DFT results

compound & space group & system & functional & remark & result & experiment \\
\hline
monoclinic SnSrO2 & P21/m & - & HSE06@PBE & - & calculated smallest direct gap 2.707 eV & - \\
ordered W0.5Mo0.5Te2 & - & isolated sheet & DFT (PBE) & - & calculated band gap 1.01 eV & - \\
wurtzite aluminum nitride & P63mc & - & revPBE & - & static permittivity 8.8 & static permittivity = 8.8 (298 K) \\
tetragonal Ti2CO2 & I-4m2 & - & B3LYP & - & calculated band gap 2.47 eV & - \\
B1 scandium phosphide & - & - & DFT (PBE) & - & density of states within about 0.2 eV of the Fermi level 0.128 states/eV per atom; shear modulus (Hill average) 64.02 GPa; Young's modulus (Hill average) 157.6 GPa; elastic constant C11 219.4 GPa; elastic constant C12 36.75 GPa; elastic constant C44 50.31 GPa & - \\
trigonal GaIn2AsSb2 & P3m1 & - & DFT (PBEsol) & - & lattice constant a 4.414 Å; lattice constant c 10.84 Å; density 5.608 g/cm³; mean distance to the nearest neighbour 2.652 Å & - \\
orthorhombic NiCuAgPt & Pmmm & constrained to the PtAgCuAl lattice & DFT (PBEsol) & - & net moment 0.05 μB/atom & - \\
cubic Cu3Si4O12 & Im-3 & - & r2SCAN meta-GGA & - & density 5.149 g/cm³; mean distance to the nearest neighbour 1.805 Å; lattice constant a 6.835 Å; mean distance from the Si site to its 6 nearest neighbours 1.792 Å & - \\
PbSiCSn & P3m1 & - & DFT-LDA & - & density of states within about 0.4 eV of the Fermi level 0.352 states/eV per atom & - \\
tetragonal RuNb & - & - & DFT (PBE) & - & volume 16.1 Å³/atom & volume = 15.21 Å³/atom (diffraction) \\
rhombohedral Bi2PdPtSc2 & R3m & - & SevenNet-0 (machine-learned potential) & - & volume 23.2 Å³/atom & - \\
tetragonal VNb2CN2 & I4mm & - & SevenNet-l3i5 (machine-learned potential) & without LO-TO splitting & top optical phonon 664 cm-1 & - \\